Calculated properties

1. TiSrN2 (space group I-42d, no. 122): WC (remark: doubtful: it includes the strain energy of another functional's geometry) enthalpy of formation -1.42 eV per atom
2. W2B3 (space group Imm2, no. 44): DFT-PBEsol bulk resistivity at room temperature 13.2 uOhm cm
3. Zn3FeZr2 (space group R-3m, no. 166): DFT-PBEsol mean atomic volume 15.4 Å³/atom
4. KNaTe (space group F-43m, no. 216): DFT (r2SCAN) (remark: doubtful) direction-averaged hole mass mh (harmonic mean) 3.224 m_e
5. HgMg3O4 (space group Pmm2, no. 25): PET-OMat-S (machine-learned potential) G_VRH 34.52 GPa, VRH Young's modulus 93.92 GPa, Poisson's ratio (Hill) 0.360, isotropic aggregate VP 5.437 km/s, transverse sound velocity vt of the polycrystalline aggregate 2.541 km/s, θD from the mean sound velocity 361.3 K
6. CdI2-type SiS2 (space group P-3m1), +1.5% biaxial strain in the (0001) plane: DFT (LDA) mean atomic volume 17.8 Å³/atom; vs observed: unstrained SiS2 (I-42d): volume = 21.34 Å³/atom (diffraction)
7. PdMgBa2 (space group R3m, no. 160): M06-SX density of states N(E) averaged over approximately EF ± 0.2 eV 0.465 states/eV per atom, average Fermi velocity 4.682 10⁵ m/s
8. Pt2Ti2S3Se5 (space group Pm, no. 6): r2SCAN+D3(BJ) (remark: doubtful: the gap is so narrow that the bands may be crossed or inverted) calculated minimum vertical band gap 0.112 eV
9. SnAg2BeTe4 (space group I-42m, no. 121), +1.5% shear strain between [100] and [001]: hybrid DFT (HSE06) elastic strain energy 0.497 meV/atom, stress in shear 0.350 GPa
10. Ga2AsSb (space group P4/nmm, no. 129): DFT-PBEsol calculated electronic band gap 0.00 eV; vs observed: GaAs0.5Sb0.5 (alloy, F-43m): band gap = 0.81 eV
11. AlIn3SbAs3 (space group Pmm2, no. 25), at 2 GPa: hybrid DFT (HSE06) (remark: without LO-TO splitting) highest optical phonon frequency at Γ 350 cm^-1
12. Ga5NP3As (space group R3m): DFT-PBEsol wavenumber of the lowest-lying optical phonon at the Brillouin zone centre (negative if imaginary) 49.80 cm^-1
13. SnGeSi4 (space group P3m1, no. 156), -0.8% uniaxial strain along [0001]: hybrid DFT (HSE06) mean atomic volume 22.6 Å³/atom
14. AuAlTe2 (space group I-42d): hybrid DFT (HSE06) calculated minimum vertical band gap 1.168 eV, direction-averaged hole mass mh (harmonic mean) 0.215 m_e
15. Pt3Ir (space group Pm-3m, no. 221): PET-OMat-S (machine-learned potential) enthalpy of formation 0.08 eV per atom
16. AlGa2In3N6 (space group P3m1, no. 156): DFT (r2SCAN) wavenumber of the lowest-lying optical phonon at the Brillouin zone centre (negative if imaginary) 54.18 cm^-1, directionally averaged lattice thermal conductivity κL at room temperature 51.71 W m-1 K-1, lattice contribution to the thermal conductivity normal to the c axis at room temperature 64.63 W m-1 K-1, κl,avg (300 K, no isotope scattering) 53.39 W m-1 K-1
17. MgHg2ZnTe4 (space group Pmm2): DFT (r2SCAN) mean atomic volume 33.2 Å³/atom
18. GaAu2Zr3 (space group P4/mmm, no. 123): hybrid DFT (HSE06) mean atomic volume 19.1 Å³/atom
19. RaRbF6 (space group Pm-3, no. 200), -1% uniaxial strain along [001]: mBEEF density of states N(E) averaged over approximately EF ± 0.2 eV 1.383 states/eV per atom
20. AlN (space group P42/mnm), at 12 GPa: PET-OMat-S+D3(BJ) (machine-learned potential) directionally averaged lattice thermal conductivity κL at room temperature 236.7 W m-1 K-1, lattice contribution to the thermal conductivity normal to the c axis at room temperature 203.2 W m-1 K-1, κL,c(300 K) 303.7 W m-1 K-1, κl,avg (300 K, no isotope scattering) 237.0 W m-1 K-1; vs observed: AlN (2H, P63mc) at ambient pressure: thermal conductivity = 2.85 W/(cm K); AlN (P63mc) at ambient pressure: thermal conductivity = 180 W/(m K) (substrate ceramic), thermal conductivity = 260 W/(m K) (substrate ceramic)
21. Zn4CdS5 (space group R3m, no. 160): SevenNet-l3i5 (machine-learned potential) mean atomic volume 21.4 Å³/atom
22. Li4BaP2 (space group R-3m): DFT-PBEsol low-frequency dielectric constant 20.6
23. Zr2TaNb5Se12 (space group P1): DFT-PBEsol mean atomic volume 23.0 Å³/atom
24. zircon-type VScO4: DFT (r2SCAN) directionally averaged lattice thermal conductivity κL at room temperature 4.430 W m-1 K-1, lattice contribution to the thermal conductivity normal to the c axis at room temperature 4.535 W m-1 K-1, κL,c(300 K) 4.219 W m-1 K-1, κl,avg (300 K, no isotope scattering) 4.434 W m-1 K-1